Simulation summary

MACE-MPA-0 (machine-learned potential) predicts that the (100) surface of CoNi2Zn in I4/mmm (3.5 Å film) has a γ_surf of 1.76 J/m2.
r2SCAN predicts that the (100) surface of MnCoGa in I4mm (7.4 Å film) has a magnetization M of 1.71 μB per atom.
r2SCAN gives Mg2Cd3S4Te in I-4m2 a theoretical largest eigenvalue gap in the neighborhood of the Fermi level of 1.342 eV and a theoretical HOMO-LUMO gap of 1.342 eV.
When Si (diamond cubic, Fd-3m) is measured, the band gap is 1.12 eV (300 K, absorptance spectroscopy with Tauc analysis). GW (G0W0 from PBE) gives Si in P21/m a theoretical largest eigenvalue gap in the neighborhood of the Fermi level of 1.234 eV and a theoretical HOMO-LUMO gap of 1.234 eV.